HISS predicts that tetragonal CoRhPt4Al6 (space group I4/mmm) has a density of states N(E) averaged over approximately E_F ± 0.4 eV of 0.221 states/eV per atom.
DFT (PBEsol) predicts that clausthalite (PbSe) has a mean atomic volume of 28.4 Å³ per atom. In the lab, it shows a volume of 28.71 Å³/atom (diffraction).
HSE03 gives cubic HfPdCuIn (space group F-43m) (biaxial ε_∥ = +3%, (110) plane) a density of states N(E) averaged over approximately E_F ± 0.2 eV of 0.330 states/eV per atom, an average Fermi velocity of 5.729 10⁵ m/s, a strain energy E_s of 20.72 meV atom⁻¹ and a mean in-plane stress σ_∥ (positive = tensile) of 6.110 GPa.
CAM-B3LYP gives rhombohedral Sn7STe6 (space group R-3m) a calculated min. direct gap of 2.158 eV.
DFT (PBEsol) predicts that monoclinic Ga2AlP2As (space group Cm) has a formation energy from the elements of -0.42 eV per atom.
r2SCAN+D3(BJ) gives triclinic NaInP2Se3S3 (space group P1) a formation energy from the elements of -0.63 eV per atom.
rSCAN predicts that Ti2RuAl3 (space group P3m1) has a density of states N(E) averaged over approximately E_F ± 0.2 eV of 0.877 states/eV per atom.
DFT (PBEsol) predicts that hexagonal Ti4C2GeAl (space group P-6m2) has a compression modulus of 156 GPa.
DFT (PBEsol) gives CdSb2 (space group Pna21) a mean atomic volume of 35.0 Å³ per atom.
MS-PBEl gives ZrTiO4 (space group I-4m2) a mean atomic volume of 13.1 Å³ per atom.
DFT (PBEsol) predicts that monoclinic In2GaAlSb4 (space group Cm) (remark: without LO-TO splitting) has a highest optical phonon frequency at Γ of 300 cm-1.
PET-OMAD-S (machine-learned potential) gives cubic MnNb (space group Pm-3m) a compression modulus of 216 GPa.
hybrid DFT (HSE06) gives rhombohedral CsBiSTe (space group R3m) a compression modulus of 31 GPa.
r2SCAN0+SOC predicts that tetragonal Ba2TlVO6 (space group I4/m) (remark: doubtful) has a mean atomic volume of 13.6 Å³ per atom.
r2SCAN+D3(BJ)-ATM gives monoclinic SrAuO2 (space group C2/m) a formation energy from the elements of -1.72 eV per atom.
hybrid DFT (HSE06) gives Ta2NbV3C3 (space group P3m1) (remark: doubtful: it includes the strain energy of another functional's geometry) a formation energy from the elements of -0.63 eV per atom.
DFT (LDA) predicts that trigonal SnNbS3Se (space group P3m1) has a mean atomic volume of 20.4 Å³ per atom.
hybrid DFT (HSE06) predicts that tetragonal Ti3Si (space group I4/mmm) has a lowest zone-center optical phonon frequency (negative if imaginary) of 197.0 cm-1.
DFT (PBEsol) gives triclinic ordered Ta0.5Nb0.5Mo4 (space group P-1) a formation energy from the elements of -0.09 eV per atom.
DFT (r2SCAN) predicts that Ga4Sn2TeS (space group I-4) has a max. Γ phonon freq. (computed cell) of 246.0 cm-1 and a formation energy referenced to the I-42d phases of Ga2SnTe and Ga2SnS of 12.49 meV atom⁻¹.
PET-OMat-S (machine-learned potential) predicts that tetragonal BaCu2O4 (space group I41/a) has a Voigt–Reuss–Hill shear modulus of 31.27 GPa, a Young's modulus (Voigt–Reuss–Hill average) of 85.20 GPa, a second-order elastic constant C11 of 130.8 GPa, a second-order elastic constant C12 of 68.15 GPa, a second-order elastic constant C13 of 85.20 GPa and a second-order elastic constant C33 of 233.9 GPa.
MN15 predicts that monoclinic Cs6Au2I3Br (space group C2) (remark: doubtful: it includes the strain energy of another functional's geometry) has a formation energy referenced to the Immm phases of Cs3AuI2 and Cs3AuBr2 of 1.971 meV atom⁻¹.
DFT (PBEsol) predicts that triclinic MgBi4O8 (space group P-1) (biaxial ε_∥ = -1%, (001) plane) has a strain energy E_s of 1.625 meV atom⁻¹ and a mean in-plane stress σ_∥ (positive = tensile) of -1.753 GPa.
DFT (PBEsol) predicts that orthorhombic Nb2WSi6 (space group C222) has a compression modulus of 202 GPa.
hybrid DFT (HSE06) predicts that hexagonal CaCdSn (space group P63mc) (constrained to the SrCdSn lattice) has a lowest zone-center optical phonon frequency (negative if imaginary) of 63.45 cm-1.
r2SCAN+D3(BJ) gives rhombohedral Sn3SeS5 (space group R3) (ε_[11-20] = -0.75%, uniaxial) an a-axis lattice constant of 6.381 Å, a c of 18.08 Å, a ρ of 4.673 g cm⁻³, a mean distance to the closest neighbouring atom of 2.574 Å, a minimum first-shell coordination distance d_min of Sn of 2.559 Å and a longest Sn bond length in the first coordination shell of 2.683 Å.
DFT (LDA) predicts that orthorhombic ordered W0.25Mo0.75C (space group Pmm2) has a mean atomic volume of 10.1 Å³ per atom.
HSEsol predicts that Ti3Fe2Zn (space group P4/mmm) (at 5 GPa) has a density of states N(E) averaged over approximately E_F ± 0.2 eV of 0.159 states/eV per atom.
PET-OMat-S (machine-learned potential) predicts that orthorhombic TaIr2B4 (space group Immm) has a compression modulus of 310 GPa.
DFT (PBEsol) gives Li4Mg2Cd2Bi3Sb (space group Fmm2) a mean atomic volume of 25.4 Å³ per atom.
PET-OMat-S (machine-learned potential) predicts that monoclinic Zn4S2SeTe (space group C2/m) has a compression modulus of 58 GPa.
MACE-MPA-0 (machine-learned potential) predicts that orthorhombic Cd2Zn3S2Se3 (space group Imm2) (ε_[010] = -2.25%, uniaxial) has a mean atomic volume of 24.3 Å³ per atom.